[r2SCAN meta-GGA] TaTiPtAl₃ intermetallic (P3̄m1, #164), P3̄m1 ordered phase, 62% dissimilar pairs: mean atomic volume = 15.4 Å³ per atom
[rVV10] C8H20Cl4Se2Sn (P21/c), at 1 GPa: mean atomic volume = 11.0 Å³ per atom [expt.: C8H20Cl4Se2Sn (P21/c) at ambient pressure: volume = 11.92 Å³/atom (120 K, diffraction)]
[DFT (PBEsol)] magnesium mercury zinc sulfide Mg₃HgZn₃S₇ (R3m, #160): mean atomic volume = 21.5 Å³ per atom
[PET-MAD-S 1.6 (machine-learned potential)] TaIr3Al2 (P4/mmm), at 5 GPa: mean atomic volume = 14.0 Å³ per atom
[PET-MAD-S 1.6 (machine-learned potential)] CrB-type VB (Cmcm): mean atomic volume = 9.0 Å³ per atom [expt.: volume = 9.43 Å³/atom (diffraction)]
[DFT (PBEsol)] LaNiRhSn₂ intermetallic (P4/nmm, #129), under biaxial strain of -3% in the (001) plane: mean atomic volume = 19.8 Å³ per atom
[revTPSS] gallium indium aluminum nitride Ga₃InAlN₅ (R3m, #160): mean atomic volume = 9.9 Å³ per atom
[HISS] calcium scandium selenide Ca₂Sc₃Se₆ (C2/m, #12): mean atomic volume = 24.3 Å³ per atom
[MACE-MPA-0 (machine-learned potential)] MnNiGa (P63/mmc): mean atomic volume = 13.0 Å³ per atom
[PET-OMat-S (machine-learned potential)] AgCuCdSiTe₄ (I4̄, #82): mean atomic volume = 30.5 Å³ per atom
[PET-OMat-S (machine-learned potential)] HgZn₄S₃Se₂ (Imm2, #44), under biaxial strain of -2.4% in the (100) plane: mean atomic volume = 22.1 Å³ per atom
[r2SCAN+rVV10] Ge₂Bi₂S₅ (P3̄m1, #164), P3̄m1 ordered phase, 29% dissimilar pairs: mean atomic volume = 23.2 Å³ per atom
[BEEF-vdW] uranium gold silicide UAu₂Si₂ (P4/nmm, #129) (remark: not the ground state): mean atomic volume = 19.3 Å³ per atom
[DFT (PBEsol)] YSn₂ intermetallic (Cmcm, #63): mean atomic volume = 25.2 Å³ per atom
[DFT (PBEsol)] chalcopyrite zinc germanium arsenide (I4̄2d, #122), uniaxial strain ∥ [100]: +0.8%: mean atomic volume = 22.5 Å³ per atom [expt.: unstrained ZnGeAs2 (I-42d): volume = 22.40 Å³/atom (diffraction)]
[PET-MAD-S 1.6 (machine-learned potential)] zirconium titanium vanadium carbide ZrTi₂VC₄ (C2/m, #12): mean atomic volume = 10.7 Å³ per atom
[r2SCAN meta-GGA] Sc2V2AsP3O16 (Cm), spins ferromagnetic: mean atomic volume = 11.5 Å³ per atom
[OFR2] ordered Ge₀.₉Sn₀.₁ (I4̄, #82): mean atomic volume = 23.5 Å³ per atom
[rev-vdW-DF2] Ca₂N (dicalcium nitride) (R3̄m, #166): mean atomic volume = 23.9 Å³ per atom [expt.: volume = 24.02 Å³/atom (298 K, diffraction)]
[DFT (PBEsol)] Fr₃RbCu₄ intermetallic (Pmmm, #47): mean atomic volume = 35.9 Å³ per atom
[HSE06 hybrid DFT] BaCaAsH (P63mc): mean atomic volume = 28.4 Å³ per atom
[SevenNet-0 (machine-learned potential)] Cs₂TiCl₂Br₄ (I4/mmm, #139): mean atomic volume = 36.4 Å³ per atom
[PET-MAD-S 1.6 (machine-learned potential)] PdAuAl₂ intermetallic (P3̄m1, #164): mean atomic volume = 17.5 Å³ per atom
[MACE-MPA-0 (machine-learned potential)] Li5NBr2 (Immm), +3% biaxial strain in the (001) plane: mean atomic volume = 18.1 Å³ per atom